Calculated properties

crystal  space group  system  functional  remark  top optical phonon [cm-1]  measured
CaBa$_{4}$Se$_{3}$S$_{2}$  Cm  -  PET-OMat-S (machine-learned potential)  without LO-TO splitting  209  -
Ca5VO6  C2/m  +2% uniaxial strain along [010], other dimensions held  DFT-PBEsol  not the ground state; without LO-TO splitting  466  -
BaScB$_{2}$O$_{6}$  R$\bar{3}$  -  SevenNet-0 (machine-learned potential)  without LO-TO splitting  1070  -
Ba$_{2}$HfZrN$_{4}$  I$\bar{4}$  -  DFT (r2SCAN)  without LO-TO splitting  801  -
MgYZn4  Immm  -  MACE-MPA-0 (machine-learned potential)  without LO-TO splitting  211  -
Sc$_{3}$RuAg$_{2}$  P4/mmm  -1% uniaxial deformation along [001]  DFT-PBEsol  without LO-TO splitting  294  -
TiSnTe$_{4}$  P3m1  -  rVV10  without LO-TO splitting  218  -
Na4Ag2PSb  Amm2  -  DFT-PBEsol  without LO-TO splitting  306  -
SnGeSi6  Pmm2  -  DFT (LDA)  without LO-TO splitting  479  -
InSbS$_{4}$  P2/m  -  HSE06+D3  without LO-TO splitting  359  -
PbCdSn2Se4  P2/m  +0.8% biaxial strain in the (001) plane  BEEF-vdW  without LO-TO splitting  144  -
H$_{4}$SnP$_{2}$F$_{2}$  C2/m  (001) biaxial strain, ε = -2%  r2SCAN+D3(BJ)  without LO-TO splitting  2491  -
MgPd$_{5}$  Cmmm  (001) biaxial strain, ε = +2.4%  hybrid DFT (HSE06)  without LO-TO splitting  252  -
AuAl  P2$_{1}$3  keeping the PdAl lattice  DFT-PBEsol  without LO-TO splitting  344  -
RbCrF$_{6}$  R$\bar{3}$  -  HSE03  doubtful; without LO-TO splitting  679  -
MgCdSe$_{2}$  Pmc2$_{1}$  -  DFT-PBEsol  without LO-TO splitting  284  -
SbS2  C2/m  -  PET-OMat-S+D3(BJ) (machine-learned potential)  without LO-TO splitting  471  -
Sn$_{4}$GeTe$_{5}$  I4  [100]–[001] shear strain: +3.38%  DFT (r2SCAN)  doubtful: the cells may differ in a second way, such as a distortion that only some of them made, so their differences needn't come from the stated change; without LO-TO splitting  139  -
MnAlSn  Pnma  (001) biaxial strain, ε = +0.8%  hybrid DFT (HSE06)  without LO-TO splitting  395  -
Ti4PtZn  Cmmm  -  DFT (r2SCAN)  without LO-TO splitting  314  -
Ca$_{2}$PtPd  Fm$\bar{3}$m  -  PET-OMat-S (machine-learned potential)  without LO-TO splitting  213  -
In$_{5}$Sn  Cmmm  -  DFT (r2SCAN)  without LO-TO splitting  104  -
NiAg5  Cmmm  -0.75% biaxial strain in the (001) plane  MACE-MPA-0 (machine-learned potential)  without LO-TO splitting  162  -
SrCu$_{2}$  Fd$\bar{3}$m  -  PET-MAD-S 1.6 (machine-learned potential)  without LO-TO splitting  144  -
HfV3P2  I4mm  -  DFT-PBEsol  without LO-TO splitting  425  -
MgPdGa  P$\bar{6}$m2  -  hybrid DFT (HSE06)  without LO-TO splitting  238  -
Mg$_{2}$Zn$_{2}$S$_{3}$Te  P3m1  under 2 GPa pressure  DFT-PBEsol  without LO-TO splitting  404  -
rock-salt NaBr  Fm-3m  -2% uniaxial strain along [110]  DFT-PBEsol  without LO-TO splitting  145  NaBr (Fm-3m): highest zone-centre phonon = 135 cm⁻¹ (film, far-infrared transmission)
Ir$_{2}$MgAl  P4/mmm  -  DFT (r2SCAN)  without LO-TO splitting  392  -
Cs$_{2}$CoS$_{2}$F  P$\bar{3}$m1  +2.25% uniaxial deformation along [0001]  DFT-PBEsol  without LO-TO splitting  332  -
cadmium selenide (CdSe)  P4$_{2}$/mnm  [110]–[001] shear strain: +3.6%  bond-order (force field)  without LO-TO splitting  242  -
SbF3  Ama2  -  BEEF-vdW  without LO-TO splitting  546  -